Simulation summary

r2SCAN gives monoclinic Cd2ZnSTe2 in Cm (remark: without LO-TO splitting) a highest optical phonon frequency at Γ of 290 1/cm.
PBEsol gives orthorhombic MnCo3B2 in Fmm2 a net magnetization of 0.8 μ_B/atom.
OFR2 predicts that rhombohedral V2O3 has a net magnetization of 0.8 μ_B/atom.
HSE06 predicts that tetragonal Ga2PN in P4/mmm (ε_biax = +2.4% in the (001) plane, all other strains zero) has a calculated energy gap of 0.0 eV.
vdW-DF2 gives tetragonal YZr2Pt2Rh in I4mm a D(E) averaged from about 0.4 eV below to about 0.4 eV above E_F of 0.907 states/eV per atom.
PBEsol predicts that monoclinic SrH2CaO2BrCl in Cm has an ε(0) of 8.
PBEsol gives trigonal SrSnSO6 in P312 an enthalpy of formation of -1.7 eV per atom.
r2SCAN gives CaMg2Te3 in C2/m a V/N of 28 Å3/atom.
LAK gives orthorhombic NiGe ((001) in-plane biaxial strain of -3%) a D(E) averaged from about 0.2 eV below to about 0.2 eV above E_F of 0.335 states/eV per atom.
PET-OMat-S (machine-learned potential) gives cubic IrAgCuAl in F-43m a V/N of 14 Å3/atom.
mTASK predicts that triclinic Nb2TiSnS8 in P-1 (uniaxially strained by +3% along [001]) has a calculated energy gap of 0.0 eV.
PBEsol predicts that tetragonal Cs2TaOBr4Cl in I4mm has a V/N of 32 Å3/atom.
PBEsol gives rhombohedral In4NP3 in R3m ((0001) in-plane biaxial strain of +3%) an E(ε) − E(0) of 16.84 meV per atom and an average of the two in-plane principal stresses (tension taken as positive) of 3.839 GPa.
PET-MAD-S 1.6 (machine-learned potential) gives monoclinic Au2HgSnS3Te in Cm an enthalpy of formation of -0.2 eV per atom.
r2SCAN predicts that monoclinic PbNbP2O8 in C2/m (remark: doubtful: a missing or small moment may come from starting with too little spin, or none) has a D(E) averaged from about 0.4 eV below to about 0.4 eV above E_F of 0.351 states/eV per atom.
r2SCAN gives BeAg2GeS4 in I-4 (+3.38% shear strain between [110] and [001]) a lowest Γ-point phonon frequency excluding acoustic modes (imaginary reported as negative) of 36.59 1/cm, a direction-averaged optical dielectric constant of 6.461 and a polarization-averaged long-wavelength refractive index of 2.542.
PBEsol gives orthorhombic Rb3Li2I5 in Immm a shear sound speed (polycrystalline) of 1.350 km s⁻¹ and a Debye temperature derived from elastic moduli of 134.6 K.
HSE06 predicts that orthorhombic BaLa in Cmmm has an enthalpy of formation of 0.2 eV per atom.
MS2 predicts that tetragonal Cs2TeCl4Br2 in I4/mmm has a V/N of 34 Å3/atom.
HSE06 gives orthorhombic Pt4ZnCuAl2 in Cmmm a Debye temperature derived from elastic moduli of 336.1 K.
rVV10 gives monoclinic ScBiSe2Cl2 in Cm an electron effective mass m* of 0.71 mₑ.
MACE-MPA-0 (machine-learned potential) gives HgBeZn2S2Se2 in P2 a shear modulus (VRH average) of 26.72 GPa, a Young's modulus (Voigt–Reuss–Hill average) of 69.87 GPa, a max. Γ phonon freq. (computed cell) of 428.1 1/cm, an excess enthalpy over a mechanical mixture of Cmm2 HgZn3S2Se2 and Cmm2 HgBe3S2Se2 of -2.990 meV per atom, a Poisson's ratio (Voigt–Reuss–Hill average) of 0.307 and a longitudinal sound velocity v_l (polycrystalline) of 4.236 km s⁻¹.
HSE06 predicts that ScCoFeGe2 in I-4m2 has an enthalpy of formation of -0.1 eV per atom.
r²SCAN+D3(BJ) gives tetragonal YAgS2 in P-42_1m an enthalpy of formation of -1.6 eV per atom.
r²SCAN+rVV10 predicts that NaF in I4/mmm (remark: doubtful: two programs disagree under rVV10) has an average nearest-neighbor distance ⟨d_NN⟩ of 2.236 Å, a unit-cell parameter c of 12.66 Å and a mean distance between the Na site and its first-shell neighbors of 2.236 Å.
When unstrained AgCNS (Pnnm) is measured, the volume is 20.16 Å³/atom (diffraction). r2SCAN gives orthorhombic AgCNS in Pnnm ((001) in-plane biaxial strain of -1.5%) a V/N of 20 Å3/atom.
PET-MAD-S 1.6 (machine-learned potential) predicts that orthorhombic Ca2Mg2AsS2Cl in Imm2 (remark: without LO-TO splitting) has a highest optical phonon frequency at Γ of 319 1/cm.
PBEsol predicts that rhombohedral ZnCdSn2O6 in R3 has a V/N of 12 Å3/atom.
LDA predicts that tetragonal MgAg2Se4 in I4_1/a has a V/N of 21 Å3/atom.
r²SCAN+SOC predicts that tetragonal La4IrZn3 in P4/mmm has an enthalpy of formation of -0.4 eV per atom.
HSEsol gives orthorhombic GaAlB2P4 in Amm2 (with the lattice vectors of GaAlB2As4) a calculated direct gap E_g,dir of 1.714 eV.
PBEsol predicts that monoclinic HfZrZnN in C2/m has a bulk modulus B_0 of 144 GPa.